Q: What does rMS-RPBEl give for S_Si (site 2 of 2) in β-B₃Si (1 out of 8)?
A: The theoretical largest Eg near the Fermi energy is 0.837 eV and the theoretical ε(lowest unoccupied) − ε(highest occupied) is 0.837 eV.
Experimentally, undoped B3Si (Imma) has a band gap of 2.0 eV (diffuse reflectance).

Q: What does DFT-HSE06 give for neutral V_P (site 4 of 8) in In₄Ga₃AlP₈ (space group Pm) (32-atom simulation cell)?
A: The theoretical largest Eg near the Fermi energy is 0.660 eV and the theoretical ε(lowest unoccupied) − ε(highest occupied) is 0.000 eV.

Task: estimate the HSE06+D3(BJ) result for neutral S_Se in MoSSe (space group Pmma) (24-atom simulation cell).
Answer: theoretical largest Eg near the Fermi energy 1.311 eV and theoretical ε(lowest unoccupied) − ε(highest occupied) 1.311 eV
In the lab, MoSSe (P3m1) shows a band gap of 1.96 eV (film, 1 layer, 13 K, scanning tunnelling spectroscopy).

Q: What does N12 give for Rb₂K₂CdBi₂ (space group R3̄m)?
A: The theoretical largest Eg near the Fermi energy is 0.248 eV and the theoretical ε(lowest unoccupied) − ε(highest occupied) is 0.248 eV.

Task: estimate the DFT-HSE06 result for Sb_Si in Zn₂GeSi₂O₈ (space group C2/m) (x_Sb = 16.7%).
Answer: theoretical largest Eg near the Fermi energy 1.985 eV, theoretical ε(lowest unoccupied) − ε(highest occupied) 1.272 eV, net μ_spin per cell 1 Bohr magnetons and maximum local spin moment 0.216 Bohr magnetons

Q: What does DFT-HSE06 give for In₆GaP₄As₃ (space group Cm)?
A: The theoretical largest Eg near the Fermi energy is 0.801 eV and the theoretical ε(lowest unoccupied) − ε(highest occupied) is 0.801 eV.

Task: estimate the B1WC result for Y₃CuGeSe₇ (space group P6₃).
Answer: theoretical largest Eg near the Fermi energy 2.253 eV and theoretical ε(lowest unoccupied) − ε(highest occupied) 2.253 eV

Task: estimate the HSE06+D3(BJ) result for neutral V_C (3-fold site) in CoC₄N₂H₈O₄ (space group C2/m) (38-atom simulation cell).
Answer: theoretical largest Eg near the Fermi energy 3.447 eV, theoretical ε(lowest unoccupied) − ε(highest occupied) 3.447 eV, net μ_spin per cell 6 Bohr magnetons and maximum local spin moment 2.638 Bohr magnetons

Q: What does HSE06+D3(BJ) give for ordered MoS₁.₂₅Te₀.₇₅ (space group Pm)?
A: The theoretical largest Eg near the Fermi energy is 1.035 eV and the theoretical ε(lowest unoccupied) − ε(highest occupied) is 1.035 eV.

Task: estimate the DFT-HSE06 result for neutral In_Ga (site 4 of 4) in ordered In₀.₁₂₅Ga₀.₈₇₅P (space group Amm2) (32-atom simulation cell).
Answer: theoretical largest Eg near the Fermi energy 2.115 eV and theoretical ε(lowest unoccupied) − ε(highest occupied) 2.115 eV

Q: What does DFT-HSE06 give for In substituting for Al (site 2 of 2) in Ga2AlN3 (space group Pm) (1 in 8)?
A: The theoretical largest Eg near the Fermi energy is 3.453 eV and the theoretical ε(lowest unoccupied) − ε(highest occupied) is 3.453 eV.
Experiment gives Ga2AlN3 (alloy, P63mc) a band gap of 4.09 eV (film, photoluminescence peak).

Task: estimate the LAK result for Ba_La in LaTaO₄ (space group Cmc2₁) (1 out of 4).
Answer: theoretical largest Eg near the Fermi energy 3.629 eV and theoretical ε(lowest unoccupied) − ε(highest occupied) 0.365 eV

Task: estimate the DFT-r2SCAN result for S_O (site 3 of 3) in Sn₂PO₄Cl (space group Ama2) (1 out of 24) (remark: doubtful: the cell isn't fully relaxed).
Answer: theoretical largest Eg near the Fermi energy 3.222 eV and theoretical ε(lowest unoccupied) − ε(highest occupied) 3.222 eV

Task: estimate the DFT-HSE06 result for kesterite Cu₂ZnGeS₄.
Answer: theoretical largest Eg near the Fermi energy 1.910 eV and theoretical ε(lowest unoccupied) − ε(highest occupied) 1.910 eV
When it is measured, the band gap is 2.11 eV (10 K, optical transmission).

Task: estimate the DFT-r2SCAN result for Zn substituting for Al (next to 1 As and 3 Sb) in InAl3AsSb3 (space group Pm) (1 in 12).
Answer: theoretical largest Eg near the Fermi energy 0.566 eV and theoretical ε(lowest unoccupied) − ε(highest occupied) 0.000 eV

Q: What does PBE0 give for Cd3Hg3S5Te (space group P3m1) (remark: doubtful: the k-mesh, or the interpolation on it, may be too coarse)?
A: The theoretical largest Eg near the Fermi energy is 0.394 eV and the theoretical ε(lowest unoccupied) − ε(highest occupied) is 0.394 eV.

Task: estimate the M08-SO result for Zn₈S₃Se₄Te (space group Pm).
Answer: theoretical largest Eg near the Fermi energy 3.577 eV and theoretical ε(lowest unoccupied) − ε(highest occupied) 3.577 eV

Q: What does TM give for Ag substituting for Mg in Mg2GeO4 (space group Fd-3m) (1 in 16)?
A: The theoretical largest Eg near the Fermi energy is 1.864 eV and the theoretical ε(lowest unoccupied) − ε(highest occupied) is 0.000 eV.
As measured, Mg2GeO4 (spinel, Fd-3m) has an optical gap of 5.1 eV (film, spectroscopic ellipsometry).

Q: What does DD-r²SCANH give for Mn_Zn (site 1 of 2) in Mg₂CdZn₂O₅ (space group Imm2) (1 out of 10)?
A: The theoretical largest Eg near the Fermi energy is 2.963 eV, the theoretical ε(lowest unoccupied) − ε(highest occupied) is 2.963 eV, the net μ_spin per cell is 5 Bohr magnetons and the maximum local spin moment is 4.298 Bohr magnetons.

Task: estimate the DFT-PBEsol result for neutral V_Si in Sr₂SiS₄ (space group Ama2) (28-atom simulation cell).
Answer: theoretical largest Eg near the Fermi energy 1.715 eV and theoretical ε(lowest unoccupied) − ε(highest occupied) 1.715 eV
Experiment gives Sr2SiS4 (P21/m) an optical gap of 4.35 eV (roughly, the onset of absorption, at an unstated temperature, by diffuse reflectance, on a powder).

Task: estimate the DFT-PBEsol result for a neutral Ar interstitial in InAlP2 (space group P-4m2) (32-atom cell).
Answer: theoretical largest Eg near the Fermi energy 1.510 eV and theoretical ε(lowest unoccupied) − ε(highest occupied) 1.510 eV
Experiment gives In0.5Al0.5P (zincblende random alloy, F-43m) a smallest direct gap of 2.6 eV (film, low-temperature optical absorption).

Task: estimate the DFT-PBEsol result for Fe substituting for V in VPO4F (space group C2/c) (1 in 4).
Answer: theoretical largest Eg near the Fermi energy 0.815 eV and theoretical ε(lowest unoccupied) − ε(highest occupied) 0.000 eV

Task: estimate the B3PW91 result for a neutral O vacancy (4-fold site) in Sr3Sc2Cu2O5Se2 (space group I4/mmm) (28-atom cell).
Answer: theoretical largest Eg near the Fermi energy 1.511 eV and theoretical ε(lowest unoccupied) − ε(highest occupied) 1.511 eV
Measurements on undoped Sr3Sc2Cu2O5Se2 (I4/mmm) find a band gap of 2.9 eV.

Task: estimate the DFT-r2SCAN result for Ga substituting for Sn in Sn2Si3C2Ge3 (space group C2) (1 in 6).
Answer: theoretical largest Eg near the Fermi energy 0.273 eV and theoretical ε(lowest unoccupied) − ε(highest occupied) 0.000 eV